Computed values

Formula & Symmetry & Theory & Volume [Å^3/atom] & expt. \\
\hline
cubic BaZrO$_{3}$ & Pm$\bar{3}$m & SevenNet-l3i5 (machine-learned potential) & 15.4 & volume 14.73 Å³/atom (diffraction) \\